{"compound": "Mn2CoO6", "space_group": "C2/m, No. 12", "system": "two-dimensional crystal, 1 layer thick", "method": "r2SCAN+D3(BJ)", "remark": "not the ground state", "E_form [eV/atom]": -1.60}
{"compound": "MnIr3", "space_group": "P63/mmc, No. 194", "method": "r2SCAN+rVV10", "remark": "not the ground state", "E_form [eV/atom]": -0.18}
{"compound": "NaRuBi2O6", "space_group": "P21/c, No. 14", "method": "hybrid DFT (HSE06)", "remark": "not the ground state", "E_form [eV/atom]": -1.18}
{"compound": "Mo2RuTe4", "space_group": "P-1", "method": "LAK", "remark": "doubtful: it includes the strain energy of another functional's geometry", "E_form [eV/atom]": -0.33}
{"compound": "Cs6K4CuAgSb4", "space_group": "P2/m, No. 10", "method": "hybrid DFT (HSE06)", "E_form [eV/atom]": -0.45}
{"compound": "Ni3Au2In2", "space_group": "R-3m, No. 166", "method": "hybrid DFT (HSE06)", "remark": "doubtful: it includes the strain energy of another functional's geometry", "E_form [eV/atom]": -0.07}
{"compound": "Pt4ZnAl3", "space_group": "I4/mmm, No. 139", "method": "vdW-DF3-opt1", "remark": "doubtful: it includes the strain energy of another functional's geometry", "E_form [eV/atom]": -0.85}
{"compound": "HfNi3Zn2", "space_group": "P-3m1, No. 164", "method": "optPBE-vdW", "remark": "doubtful: it includes the strain energy of another functional's geometry", "E_form [eV/atom]": -0.34}
{"compound": "Nb3CoRu2Si3", "space_group": "Amm2", "method": "hybrid DFT (HSE06)", "remark": "doubtful: it includes the strain energy of another functional's geometry", "E_form [eV/atom]": -0.70}
{"compound": "Mn3P", "space_group": "Cmcm, No. 63", "method": "r2SCAN+rVV10", "remark": "not the ground state; doubtful: it includes the strain energy of another functional's geometry", "E_form [eV/atom]": -0.31}
{"compound": "Ba4Hg2As3P", "space_group": "Cm, No. 8", "method": "MS1", "remark": "doubtful: it includes the strain energy of another functional's geometry", "E_form [eV/atom]": -1.00}
{"compound": "Ge7C", "space_group": "P-43m, No. 215", "method": "PET-OMAD-S (machine-learned potential)", "E_form [eV/atom]": 0.26}
{"compound": "tetragonal CaTiO3", "method": "r2SCAN+D3(BJ)", "remark": "doubtful: it includes the strain energy of another functional's geometry", "E_form [eV/atom]": -3.49, "measured": "CaTiO3 (perovskite, orthorhombic, Pnma): formation enthalpy = -1661 kJ/mol (298 K)"}
{"compound": "YSc4N5", "space_group": "C2/m", "method": "DFT (PBEsol)", "E_form [eV/atom]": -2.02}
{"compound": "Ca2Rh2SnSiN2", "space_group": "P21/m, No. 11", "method": "r2SCAN+D3(BJ)", "E_form [eV/atom]": -0.87}
{"compound": "Pb4Sn4Se2Te3S3", "space_group": "C2/m, No. 12", "method": "r2SCAN+rVV10", "E_form [eV/atom]": -0.48}
{"compound": "Cu8Al3", "space_group": "C2/m, No. 12", "method": "DFT-LDA", "remark": "doubtful: it includes the strain energy of another functional's geometry", "E_form [eV/atom]": -0.22}
{"compound": "Sr4Al2InPbBi8", "space_group": "Pmm2, No. 25", "method": "MACE-MPA-0 (machine-learned potential)", "E_form [eV/atom]": -0.37}
{"compound": "Pd2Si", "space_group": "Fm-3m", "method": "r2SCAN+SOC", "E_form [eV/atom]": -0.62, "measured": "Pd2Si (P-62m): formation enthalpy = -240 kJ/mol, or -0.828 eV/atom (298 K)"}
{"compound": "MgAlGaO4", "space_group": "Cm", "method": "DFT (PBEsol)", "E_form [eV/atom]": -2.61}
{"compound": "Ba2AuSi", "space_group": "R3m, No. 160", "method": "hybrid DFT (HSE06)", "remark": "doubtful: it includes the strain energy of another functional's geometry", "E_form [eV/atom]": -0.54}
{"compound": "PdAuCuSn4", "space_group": "P2/m, No. 10", "method": "r2SCAN+D3(BJ)-ATM", "remark": "doubtful: it includes the strain energy of another functional's geometry", "E_form [eV/atom]": -0.17}
{"compound": "W2Pt4Ni3", "space_group": "C2/m, No. 12", "method": "DFT (PBEsol)", "E_form [eV/atom]": -0.29}
{"compound": "ZrWN2", "space_group": "P-6", "method": "DFT (r2SCAN)", "remark": "doubtful", "E_form [eV/atom]": -1.17}
{"compound": "CaYIr", "space_group": "F-43m, No. 216", "method": "DFT (PBEsol)", "E_form [eV/atom]": -0.43}
{"compound": "Y2LuScO6", "space_group": "P21/c, No. 14", "method": "hybrid DFT (HSE06)", "E_form [eV/atom]": -3.67}
{"compound": "Ag5Au3Sn", "space_group": "Imm2", "method": "DFT (r2SCAN)", "E_form [eV/atom]": -0.04}
{"compound": "TaNbMo2", "space_group": "P4/mmm", "method": "r2SCAN+SOC", "E_form [eV/atom]": -0.17}
{"compound": "Pb4CdSTe4", "space_group": "R-3m", "method": "PET-OMAD-S (machine-learned potential)", "E_form [eV/atom]": -0.38}
{"compound": "Ca2CoCuO4", "space_group": "Cmmm, No. 65", "method": "DFT (PBEsol)", "E_form [eV/atom]": -1.74}
{"compound": "Li4Sr4Bi3Sb", "space_group": "I4mm, No. 107", "method": "PET-MAD-S 1.6 (machine-learned potential)", "E_form [eV/atom]": -1.04}
{"compound": "NiYb", "space_group": "Pnma, No. 62", "method": "DFT (PBEsol)", "E_form [eV/atom]": -0.26, "measured": "formation enthalpy = -56 kJ/mol (direct reaction calorimetry)"}